SnGeSi4 in Imm2 | PBE | atomic volume 23.2 Å^3/atom
2H-NbS2 | optB88-vdW | atomic volume 20.0 Å^3/atom
ordered MgCl0.5Br1.5 in P2/m | PBE+D3(BJ) | atomic volume 25.4 Å^3/atom
ordered K0.6Na0.4Cl in Immm | PET-OMat-S+D3(BJ) (machine-learned potential) | atomic volume 27.1 Å^3/atom
MnP-type NiSi in Pnma | PBEsol | atomic volume 11.8 Å^3/atom [measured: volume 12.09 Å³/atom (diffraction)]
AlTaO4 in Cmmm | SevenNet-0 (machine-learned potential) | atomic volume 10.6 Å^3/atom [measured: AlTaO4 (C2/m): volume 11.73 Å³/atom (diffraction)]
CaZn3O4 in Amm2 | r2SCAN | atomic volume 13.7 Å^3/atom
Cs2Rb3KBr6 in Cmmm | r2SCAN | atomic volume 36.5 Å^3/atom
normal spinel MgIn2O4 | r2SCAN | atomic volume 12.8 Å^3/atom
In2GaTe2S2 in Pm | PBE | atomic volume 30.5 Å^3/atom
GeZrO4 in Cmmm | PET-OMAD-S (machine-learned potential) | atomic volume 11.1 Å^3/atom [measured: GeZrO4 (I41/a): volume 10.41 Å³/atom (diffraction)]
ordered In0.75Ga0.25P in R3m | PET-OMat-S (machine-learned potential) | atomic volume 25.0 Å^3/atom
Pd4Sb4TeSe3 in R3 | PET-MAD-S 1.6 (machine-learned potential) | atomic volume 22.4 Å^3/atom
In3Ga2P3As2 in Imm2 | PET-OMAD-S (machine-learned potential) | atomic volume 24.3 Å^3/atom
CaMgWMoO8 in I-4 | PBE | atomic volume 12.4 Å^3/atom
LaIrSi3 in I4mm | PET-OMat-S (machine-learned potential) | atomic volume 18.3 Å^3/atom [measured: volume 17.99 Å³/atom (diffraction)]